Calculated properties

Crystal & Symmetry & System & Method & Remark & Result & experiment \\
\hline
Ba3V2O8 & R-3m & - & r²SCAN+U & - & density 5.16 g/cm3; decomposition energy (negative if stable) -140 meV per atom & density 5.2 g/cm³ (Sr3(PO4)2 type, single crystal, X-ray density, X-ray diffraction) \\
MoO2 & Pnma & - & r²SCAN+U & - & largest atom-resolved magnetic moment 1.16 Bohr magnetons; magnetic polarization J 0.60 T; FM stabilisation energy against the most favourable competing order 30 meV per magnetic atom & - \\
AgAsSe$_{2}$ & R-3m, no. 166 & - & r²SCAN+rVV10 & - & density 6.70 g/cm3; decomposition energy (negative if stable) 42 meV per atom; crystal binding energy relative to isolated atoms 3.01 eV atom⁻¹ & - \\
Lu2InF7 & Cmm2 & - & HSE06 & - & net magnetization 0.00 Bohr magnetons per atom & - \\
CuTi2ScB5 & Cmcm & - & r2SCAN & - & net magnetization 0.00 Bohr magnetons per atom & - \\
NbRuP & Pnma, no. 62 & - & r2SCAN & - & density 8.84 g/cm3; crystal binding energy relative to isolated atoms 6.30 eV atom⁻¹; DOS at the Fermi level 0.22 per eV per atom & - \\
GdMoB$_{2}$ & Pnma, no. 62 & - & r2SCAN & - & V/N 13.4 Å³ per atom & - \\
zircon-type lutetium vanadate & - & - & r²SCAN+rVV10 & - & V/N 12.6 Å³ per atom & volume 12.80 Å³/atom (298 K, diffraction) \\
UAg2Cl6 & P-6 & - & r²SCAN+rVV10 & - & B$_{0}$ 49 GPa & - \\
CuMgGaO$_{4}$ & Imma, no. 74 & - & r2SCAN & - & computed minimum vertical gap between the valence and conduction bands 0.76 eV & - \\
PdGa2Te4 & I4/m & no spin & r2SCAN & - & formation energy -0.38 eV atom⁻¹ & - \\
Ta$_{8}$W$_{3}$Re$_{5}$S$_{2}$ & P4mm, no. 99 & - & r²SCAN+rVV10 & - & density 16.95 g/cm3; decomposition energy (negative if stable) 71 meV per atom; crystal binding energy relative to isolated atoms 8.14 eV atom⁻¹; DOS at the Fermi level 0.43 per eV per atom & - \\
Sc$_{4}$Ti$_{4}$V$_{3}$Ir$_{5}$ & P-43m, no. 215 & - & PBE & - & formation energy -0.57 eV atom⁻¹ & - \\
Li$_{12}$BaCa$_{4}$ & P-6m2, no. 187 & - & r2SCAN & - & net magnetization 0.00 Bohr magnetons per atom & - \\
LiCr$_{2}$MoO$_{6}$ & P1, no. 1 & - & PBE & - & formation energy -1.93 eV atom⁻¹ & - \\
GdYFe$_{4}$ & R-3m, no. 166 & - & r2SCAN & - & formation energy 0.02 eV atom⁻¹ & - \\
K$_{2}$PoTe$_{2}$ & Cmce, no. 64 & - & r²SCAN+rVV10 & - & computed VBM–CBM gap 0.69 eV & - \\
CdAlBiTe & R3m & - & r2SCAN & - & net magnetization 0.00 Bohr magnetons per atom & - \\
Na$_{5}$NpO$_{6}$ & C2/m, no. 12 & - & r2SCAN & - & net magnetization 0.00 Bohr magnetons per atom & - \\
Ba$_{3}$Ca$_{3}$InBi$_{2}$ & P-62m, no. 189 & - & r2SCAN & - & net magnetization 0.11 Bohr magnetons per atom & - \\
Eu$_{2}$TaO$_{2}$N$_{2}$ & I4/mmm, no. 139 & - & r²SCAN+rVV10 & - & V/N 14.2 Å³ per atom & - \\
La2CrO2I4 & P-1 & - & r²SCAN+U & - & largest atom-resolved magnetic moment 3.04 Bohr magnetons; magnetic polarization J 0.00 T; FM stabilisation energy against the most favourable competing order -3 meV per magnetic atom & - \\
Li$_{3}$Mn$_{2}$(PO$_{4}$)$_{3}$ & Pna2$_{1}$, no. 33 & - & r²SCAN+U & the magnetic order is undecided & largest atom-resolved magnetic moment 3.36 Bohr magnetons; magnetic polarization J 0.00 T; FM stabilisation energy against the most favourable competing order -1 meV per magnetic atom & - \\
NbVO5 & P-1 & - & HSE06 & - & computed minimum vertical gap between the valence and conduction bands 3.22 eV & - \\
demicheleite-(I) (bismuth thioiodide) & - & - & DD-r²SCANH with spin-orbit coupling & - & minimum direct energy gap less the fundamental gap with the dielectric-dependent hybrid DD-r²SCANH 0.03 eV & - \\
Rb2WBr6 & P4/mnc & - & r²SCAN+U+rVV10 & - & formation energy -1.29 eV atom⁻¹ & Rb2WBr6 (Fm-3m): formation enthalpy -1106 kJ/mol (single crystal, 298 K) \\
beryllium silicon nitride & P4$_{1}$2$_{1}$2, no. 92 & - & r2SCAN & - & V/N 8.7 Å³ per atom & BeSiN2 (Pna21): volume 8.36 Å³/atom (diffraction) \\
AsS$_{3}$ & P6, no. 168 & - & HSE06 & - & computed minimum vertical gap between the valence and conduction bands 2.47 eV & - \\
Cu(OH)F & Pc & - & PBEsol & - & frontier d-electron bandwidth W 1.53 eV; dominant hopping parameter t for the frontier d bands 0.164 eV; frontier d-level spread 0.00 eV & - \\
chromium orthoniobate & Pnc2, no. 30 & - & r²SCAN+rVV10 & - & formation energy -2.76 eV atom⁻¹ & - \\
BaBiCuTe$_{3}$ & Cmcm, no. 63 & - & r²SCAN+rVV10 & - & formation energy -0.82 eV atom⁻¹ & - \\
chromic fluoride & R-3c, no. 167 & - & HSE06 & - & computed VBM–CBM gap 5.21 eV & - \\